DFT results

GGA-PBE run on tetragonal Fe2 Ni3 Pt3 (space group P4mm), +2% [001] uniaxial strain finished: net moment = 1.15 μB per atom
GGA-PBE run on orthorhombic C1 Cr1 Te1 (space group Cmc21), with the lattice vectors of MoCTe finished: density of states within about 0.2 eV of the Fermi level = 0.449 states/eV per atom, spin polarisation near the Fermi level = 28.61 %, largest spin moment on one atom = 2.208 μB
r²SCAN run on trigonal Cd5 Mg1 S5 Se1 (space group P3m1), 0.5 GPa finished: mean electron mass = 0.18 electron masses
GGA-PBE run on tetragonal Ge1 Si2 Sn1 (space group P-4m2) finished: lattice constant a = 4.121 Å, lattice constant c = 5.849 Å, density = 4.137 g/cm³, mean distance to the nearest neighbour = 2.497 Å, shortest distance from Sn to its first shell of neighbours = 2.590 Å, longest distance from Sn to its first shell of neighbours = 2.590 Å
LDA run on hexagonal H1 Se1 Y1 (space group P-6m2), -2.4% [11-20] uniaxial strain finished: lowest optical phonon at the zone centre (negative if imaginary) = 196.4 cm⁻¹
GGA-PBE run on monoclinic Ge1 Mn1 Pt1 Si1 (space group P21) finished: density of states within about 0.2 eV of the Fermi level = 0.469 states/eV per atom, spin polarisation near the Fermi level = -4.83 %, largest spin moment on one atom = 1.497 μB
r²SCAN run on trigonal Cd1 Mg3 S6 Zn2 (space group P3m1) finished: hole mass (harmonic mean over directions) = 0.659 m_e
GGA-PBE run on trigonal Hf1 S1 Se3 Ti1 (space group P3m1), 3 GPa (remark: doubtful) finished: density of states within about 0.2 eV of the Fermi level = 0.207 states/eV per atom
GGA-PBEsol run on cubic Ba1 Ca1 O6 Ti2 (space group Fm-3m), under biaxial strain of -0.75% in the (111) plane finished: volume = 11.9 Å³ per atom
PET-OMAD-S (machine-learned potential) run on chalcopyrite silver aluminium selenide (space group I-42d) finished: volume = 24.1 Å³ per atom [lab value: volume 23.83 Å³/atom (diffraction)]
GW (G₀W₀@PBE) run on trigonal Al1 Ga3 N4 (space group P3m1) finished: theoretical band gap = 3.33 eV [lab value: Al0.25Ga0.75N (alloy): optical gap 4.2 eV (film, nanostructure, 10 K, approximate absorption edge, waveguide layer in GaN quantum dot heterostructure, photoluminescence excitation)]
PET-OMAD-S+D3(BJ) (machine-learned potential) run on trigonal Al1 In1 Sb2 (space group P3m1) finished: lowest optical phonon at the zone centre (negative if imaginary) = 34.98 cm⁻¹
GFN1-xTB (tight binding) run on trigonal Al3 As2 P1 (space group P3m1), under biaxial strain of +2.4% in the (0001) plane finished: volume = 22.2 Å³ per atom
MS2 run on molybdenum diselenide, sheet finished: hole mass (harmonic mean over directions) = 0.614 m_e
PBEsol+SOC run on In2 S1 Se1, sheet (remark: doubtful) finished: ionization potential = 6.23 eV
LDA run on tetragonal Ca1 Mg2 Pb1 (space group P4/mmm) finished: density of states within about 0.2 eV of the Fermi level = 0.540 states/eV per atom, mean Fermi velocity = 6.614 10⁵ m/s